Computed values

Crystal  Symmetry  System  measured  Method  Computed bandgap [eV]
tetragonal BaPbHf2O6  P4/mmm  -  -  DFT (PBE)  3.54
trigonal ordered In0.25Al0.75N  P3m1  -  -  HSE06@PBE  2.58
hexagonal KSnP  P6_3mc  on the lattice of KSnAs  -  GW (G₀W₀@PBE)  0.70
α-sodium azide  -  at 3 GPa  -  HSE06@PBE  5.53
PbZrO2Br2  P4mm  -  -  vdW-DF-cx  1.83
thortveitite-type indium disilicate  -  -  -  DFT-LDA  2.82
monoclinic LiYO2  -  -1.2% biaxial strain in the (001) plane  -  DFT (PBE)  4.26
WZ indium arsenide  -  -  InAs (wurtzite, P63mc): band gap = 0.44 eV (nanostructure, 300 K, polarized photocurrent spectroscopy)  HSE06 hybrid DFT  0.50
rhombohedral ordered AlP0.6As0.4  R3m  -  -  mBJ  1.99
rhombohedral Ga6AlSb3As4  R3m  -  -  DFT (PBE)  0.00
trigonal ordered In0.5Sc0.5N  P3m1  -  -  GW (G₀W₀@PBE)  1.95
cubic Hf4CN3  Pm-3m  +1% biaxial strain in the (001) plane  -  r2SCAN meta-GGA  0.00
tetragonal ordered In0.5Al0.5Sb  P-4m2  -2.25% biaxial strain in the (001) plane, other dimensions held  -  GW (G₀W₀@PBE)  1.13
gallium(II) sulfide  -  two-dimensional crystal  -  DFT (PBEsol)  2.48
tetragonal hafnium silicate  I4_1md  -  HfSiO4 (amorphous): band gap = 6.0 eV  r2SCAN meta-GGA  3.96
PX-phase lead titanate  -  +0.75% biaxial strain in the (001) plane  -  DFT (PBE)  2.39